First-principles data

Q: What does r2SCAN meta-GGA give for AgNb(AsO4)2 (P-3m1)?
A: The volume is 13.9 Å^3/atom.

Q: What does r²SCAN+rVV10 give for Na3PbIn3Br8 (R-3m)?
A: The volume is 32.3 Å^3/atom.

Q: What does r2SCAN meta-GGA give for BaPdAl3 (I4mm)?
A: The volume is 22.4 Å^3/atom.

Q: What does r2SCAN meta-GGA give for Y5Si4 (P21/c)?
A: The volume is 23.5 Å^3/atom.

Task: estimate the r2SCAN meta-GGA result for CeZnTl (P63/mmc).
Answer: volume 25.2 Å^3/atom

Task: estimate the r2SCAN meta-GGA result for Fr2YbF4 (I4/mmm).
Answer: volume 23.2 Å^3/atom

Task: estimate the r2SCAN meta-GGA result for CuPH2Se4 (P1).
Answer: volume 21.0 Å^3/atom

Q: What does r2SCAN meta-GGA give for SrLaPd4Si4 (P4/mmm)?
A: The volume is 18.4 Å^3/atom.

Q: What does r2SCAN meta-GGA give for SrAu4Ga8Si (P4mm)?
A: The volume is 19.4 Å^3/atom.

Task: estimate the r2SCAN meta-GGA result for LiPmS2 (R-3m).
Answer: volume 21.8 Å^3/atom

Q: What does r2SCAN meta-GGA give for ZrRhPtZn (I-4m2)?
A: The volume is 15.8 Å^3/atom.

Task: estimate the r2SCAN meta-GGA result for ScNbAl4 (F-43m).
Answer: volume 16.7 Å^3/atom

Q: What does r2SCAN meta-GGA give for La5Ag2In (I4/mcm)?
A: The volume is 31.4 Å^3/atom.

Task: estimate the r²SCAN+rVV10 result for SrAuAs (P-6m2).
Answer: volume 24.4 Å^3/atom

Q: What does r²SCAN+rVV10 give for Na2AgPaCl8 (P2/m)?
A: The volume is 27.4 Å^3/atom.

As measured, NdNi2As2 (P4/nmm) has a volume of 16.15 Å³/atom (diffraction).
Task: estimate the r2SCAN meta-GGA result for NdNi2As2 (I4/mmm).
Answer: volume 16.6 Å^3/atom

Q: What does r²SCAN+rVV10 give for Rb3PaNp2S6 (C2/m)?
A: The volume is 28.1 Å^3/atom.

Task: estimate the r²SCAN+rVV10 result for CsZnUTe3 (Cmcm).
Answer: volume 37.2 Å^3/atom

Q: What does r²SCAN+U+rVV10 give for MnAl2I4Br4 (C2/m)?
A: The volume is 34.8 Å^3/atom.

Task: estimate the r²SCAN+rVV10 result for CsRb3Th2Te6 (C2/m).
Answer: volume 42.7 Å^3/atom

Task: estimate the r2SCAN meta-GGA result for NbRuGe (Pnma).
Answer: volume 15.5 Å^3/atom

Task: estimate the r²SCAN+rVV10 result for RbKAgAs (Ama2).
Answer: volume 30.6 Å^3/atom

Q: What does r²SCAN+rVV10 give for Y4SbAs2 (Cmcm)?
A: The volume is 27.0 Å^3/atom.

Task: estimate the r2SCAN meta-GGA result for BaSrB12 (Fm-3m).
Answer: volume 10.8 Å^3/atom